DFT results

compound, symmetry, case, theory, remark, formation energy from the elements [eV/atom], experiment
orthorhombic Mg2NbO6Sc, "Pmm2, No. 25", -, DFT-PBEsol, -, -2.70, -
rhombohedral Al2LaO6Y, "R32, No. 155", -, DFT-PBE, -, -3.26, -
monoclinic Cr5N6Ta, "Cm, No. 8", -, DFT-PBE, -, -0.55, -
tetragonal Ga2NP, "P-4m2, No. 115", -, LAK, -, -0.38, -
orthorhombic MoN2Ta, "Imm2, No. 44", -, MACE-MPA-0 (machine-learned potential), -, -0.74, -
BaPbZr2O6, Pmm2, -, TPSS, doubtful: it includes the strain energy of another functional's geometry, -2.94, -
Li6Hf2Se7, C2/c, -, DFT-PBE, -, -1.27, -
cubic IrPt, "Pm-3m, No. 221", -, DFT-PBE, -, 0.40, -
HfSn2S3Se3, P3m1, -, PBE+D3(BJ), -, -0.80, -
rhombohedral BiO6Sc2Ti, "R3, No. 146", -, DFT-PBE, doubtful: it includes the strain energy of another functional's geometry, -2.79, -
tetragonal ordered PbS0.25Se0.75, "P4/mmm, No. 123", -, r2SCAN+rVV10, -, -0.68, -
rhombohedral ordered Ta0.2Nb0.8N, "R-3m, No. 166", -, PET-OMAD-S (machine-learned potential), -, -1.17, -
triclinic CoF6NaSr, "P1, No. 1", -, PBE+U, -, -3.09, -
tetragonal AgAl5Ga2Gd2, "P4mm, No. 99", -, PBE+U, -, -0.31, -
FeB-type SiTi, "Pnma, No. 62", -, PET-OMAD-S (machine-learned potential), -, -0.86, "formation enthalpy = -145 kJ/mol, or -0.752 eV/atom (direct reaction calorimetry)"
monoclinic C2Ge4Si5Sn, "Pm, No. 6", -, optB88-vdW, -, 0.30, -
SnZn4O5, R3m, -, MACE-MPA-0 (machine-learned potential), -, -1.44, -
rhombohedral Co3GePdSi3, "R3, No. 146", -, DFT-PBE, -, -0.40, -
tetragonal ordered Cd0.25Mg0.75Te, "P-4m2, No. 115", -, DFT-PBEsol, -, -0.71, -
trigonal IPZr, "P3m1, No. 156", -, vdW-DF2, -, -1.11, -
monoclinic Al2GeO7Si, "Cm, No. 8", -, DFT (LDA), -, -2.85, -
Pb2ZrNbO6, P4/mmm, -, DFT-PBE, doubtful: it includes the strain energy of another functional's geometry, -2.16, -
beta-Ge3N4, P63/m, started as P63/m, DFT-PBE, doubtful: it includes the strain energy of another functional's geometry, -0.06, "Ge3N4 (phase not stated): formation enthalpy = -65.27 kJ/mol, or -0.09664 eV/atom (298 K)"
Bi2O2Se, I4/mmm, -, DFT-PBEsol, -, -1.03, "formation enthalpy = -438 kJ/mol (give or take 0.035, at 298 K, from decomposition pressures)"
K4Bi3, Cmcm, -, DFT-PBE, -, -0.36, -
InAl2N2As, P3m1, -, PET-OMat-S (machine-learned potential), -, -0.72, -
monoclinic CdPbS4Sn2, "C2/m, No. 12", -, DFT-PBEsol, -, -0.49, -
tetragonal Al2CoPt, "P4/mmm, No. 123", -, DFT-PBE, -, -0.74, -
Li4SbVO6, C2, -, DFT-PBE, -, -2.00, -
TaVO5, Pm, -, DFT (LDA), -, -2.98, -
rhombohedral AgCuNi4Sn2, "R-3m, No. 166", -, DFT (LDA), doubtful: it includes the strain energy of another functional's geometry, -0.09, -
WMo3Se2Te6, Pm, -, r2SCAN+rVV10, doubtful: it includes the strain energy of another functional's geometry, -0.35, -